First-principles data

Within vdW-DF2, Li2B4O7 in I41cd is found to have an elastic constant C33 of 43.8 GPa, an elastic constant C44 of 54.4 GPa and an elastic constant C66 of 52.2 GPa. Experimentally, it has a C33 of 56.8 GPa (tetragonal (4mm), single crystal), a C44 of 57.4 GPa and a C66 of 47.4 GPa.
B2 YMg in Pm-3m was studied in r²SCANh, where its elastic constant C33 equals 61.4 GPa, its elastic constant C44 equals 45.6 GPa and its elastic constant C66 equals 45.6 GPa. When YMg (Pm-3m) is measured, the C44 is 39 GPa.
antifluorite Mg2Pb was studied in BEEF-vdW, where its elastic constant C33 equals 52.6 GPa, its elastic constant C44 equals 26.4 GPa and its elastic constant C66 equals 26.4 GPa. As measured, it has a C44 of 30.9 GPa.
rock-salt EuSe was studied in revPBE, where its elastic constant C33 equals 98.8 GPa, its elastic constant C44 equals 22.0 GPa and its elastic constant C66 equals 22.0 GPa. As measured, it has a C44 of 22.8 GPa (NaCl type, single crystal).
c-BP was studied in PBE0, where its elastic constant C33 equals 368 GPa, its elastic constant C44 equals 201 GPa and its elastic constant C66 equals 201 GPa. In the lab, BP (F-43m) shows a C44 of 160 GPa (zincblende, 298 K, Brillouin scattering).
AlB2-type MgB2 was studied in revPBE+D3, where its elastic constant C33 equals 280 GPa, its elastic constant C44 equals 88.5 GPa and its elastic constant C66 equals 199 GPa.
powellite (CaMoO4) was studied in vdW-DF3-opt2, where its elastic constant C33 equals 129 GPa, its elastic constant C44 equals 35.6 GPa and its elastic constant C66 equals 43.9 GPa. In experiments on it, the C33 is 126 GPa (single crystal, 293 K), the C44 is 36.9 GPa (tetragonal 4/m, single crystal) and the C66 is 45.1 GPa (tetragonal, single crystal, 298 K).
Within optB88-vdW, tetragonal TiBe12 is found to have an elastic constant C33 of 297 GPa, an elastic constant C44 of 123 GPa and an elastic constant C66 of 115 GPa.
rock-salt NbC in Fm-3m was studied in SCAN, where its elastic constant C33 equals 690 GPa, its elastic constant C44 equals 182 GPa and its elastic constant C66 equals 182 GPa. Experimentally, it has a C44 of 150 GPa (rock salt, single crystal).
NbN in Fm-3m was studied in LAK, where its elastic constant C33 equals 652 GPa, its elastic constant C44 equals 71.9 GPa and its elastic constant C66 equals 71.9 GPa. In the lab, NbN (Fm-3m) shows a C44 of 117 GPa (295 K, neutron scattering).
Within vdW-DF-cx, ZrW2O8 in P213 is found to have an elastic constant C33 of 146 GPa, an elastic constant C44 of 25.0 GPa and an elastic constant C66 of 25.0 GPa. In experiments on it, the C44 is 27.4 GPa (alpha, cubic, 300 K, resonant ultrasound).
chalcopyrite CuGaS2 was studied in HSEsol, where its elastic constant C33 equals 124 GPa, its elastic constant C44 equals 54.3 GPa and its elastic constant C66 equals 54.4 GPa.
Within vdW-DF-cx, hcp Sc in P63/mmc is found to have an elastic constant C33 of 106 GPa, an elastic constant C44 of 31.7 GPa and an elastic constant C66 of 33.6 GPa. Experimentally, it has a C33 of 106.2 GPa (single crystal, 300 K), a C44 of 27.7 GPa (α, hcp, 300 K) and a C66 of 26.8 GPa (hcp, single crystal, 298 K).
Within r2SCAN, stibnite Sb2S3 is found to have an elastic constant C33 of 32.3 GPa, an elastic constant C44 of 26.4 GPa and an elastic constant C66 of 6.3 GPa.
Within SCAN, half-Heusler LaPdBi is found to have an elastic constant C33 of 143 GPa, an elastic constant C44 of 31.9 GPa and an elastic constant C66 of 31.9 GPa.
Within MS2, colquiriite-type LiSrAlF6 is found to have an elastic constant C33 of 105 GPa, an elastic constant C44 of 45.3 GPa and an elastic constant C66 of 34.5 GPa.
UO2 in Fm-3m was studied in LDA, where its elastic constant C33 equals 418 GPa, its elastic constant C44 equals 87.3 GPa and its elastic constant C66 equals 87.3 GPa. When UO2 (Fm-3m) is measured, the C44 is 64.1 GPa (fluorite, single crystal).
Cu in Fm-3m was studied in optB88-vdW, where its elastic constant C33 equals 174 GPa, its elastic constant C44 equals 71.6 GPa and its elastic constant C66 equals 71.6 GPa. When it is measured, the C44 is 75 GPa (cubic, single crystal, 298 K) and the C66 is 75.2 GPa (single crystal).
bromellite (BeO) was studied in vdW-DF2, where its elastic constant C33 equals 463 GPa, its elastic constant C44 equals 141 GPa and its elastic constant C66 equals 163 GPa. Experimentally, it has a C33 of 491.6 GPa (wurtzite, single crystal, 298 K, adiabatic), a C44 of 153 GPa (bromellite) and a C66 of 152 GPa (single crystal).
CeS in Fm-3m was studied in LAK, where its elastic constant C33 equals 180 GPa, its elastic constant C44 equals 24.9 GPa and its elastic constant C66 equals 24.9 GPa.
Within optB88-vdW, 3C-GaP is found to have an elastic constant C33 of 124 GPa, an elastic constant C44 of 64.0 GPa and an elastic constant C66 of 64.0 GPa. As measured, it has a C44 of 71.43 GPa.
Within PBE, hcp Co in P6_3/mmc is found to have an elastic constant C33 of 410 GPa, an elastic constant C44 of 95.6 GPa and an elastic constant C66 of 95.5 GPa. In the lab, it shows a C33 of 358 GPa (hexagonal, 298 K), a C44 of 75.5 GPa (single crystal, 300 K) and a C66 of 71 GPa (single crystal, ultrasound).
Within BEEF-vdW, spinel ZnCr2S4 in Fd-3m is found to have an elastic constant C33 of 125 GPa, an elastic constant C44 of 48.8 GPa and an elastic constant C66 of 48.8 GPa.
HgIn2Te4 in I-42m was studied in r2SCAN, where its elastic constant C33 equals 37.8 GPa and its elastic constant C44 equals 18.3 GPa. Experiment gives it a C33 of 44.7 GPa (defect stannite, single crystal, 77 K or room temperature, ultrasonic pulse superposition) and a C44 of 21.4 GPa (defect stannite, single crystal, 77 K or room temperature, ultrasonic pulse superposition).
Within LDA, L12 Cu3Au is found to have an elastic constant C33 of 239 GPa, an elastic constant C44 of 87.0 GPa and an elastic constant C66 of 87.0 GPa. In the lab, it shows a C44 of 66.3 GPa (single crystal).
Within r²SCANh, ZnSO4·7H2O in P2_12_12_1 is found to have an elastic constant C33 of 36.0 GPa, an elastic constant C44 of 11.7 GPa and an elastic constant C66 of 19.1 GPa.
skutterudite PrRu4P12 was studied in r²SCAN+D3, where its elastic constant C33 equals 329 GPa, its elastic constant C44 equals 115 GPa and its elastic constant C66 equals 115 GPa.
Within MS2, IrAs3 in Im-3 is found to have an elastic constant C33 of 287 GPa, an elastic constant C44 of 92.3 GPa and an elastic constant C66 of 92.3 GPa.
schreibersite (Fe3P) was studied in revPBE+D3, where its elastic constant C33 equals 357 GPa, its elastic constant C44 equals 104 GPa and its elastic constant C66 equals 116 GPa.
WB4 in P63/mmc was studied in vdW-DF2, where its elastic constant C33 equals 891 GPa, its elastic constant C44 equals 104 GPa and its elastic constant C66 equals 202 GPa.
ω-WB2 was studied in HSE06, where its elastic constant C33 equals 770 GPa, its elastic constant C44 equals 254 GPa and its elastic constant C66 equals 247 GPa.
Nb4AlC3 in P6_3/mmc was studied in SCAN, where its elastic constant C33 equals 357 GPa, its elastic constant C44 equals 165 GPa and its elastic constant C66 equals 158 GPa.